DFT results

DFT-r2SCAN gives KNb4O6 (space group #123) a mean atomic volume of 12.9 Å3/atom. In experiments on it, the volume is 12.86 Å³/atom (diffraction).

DFT-r2SCAN predicts that MoAs4 (space group #15) has a mean atomic volume of 19.8 Å3/atom.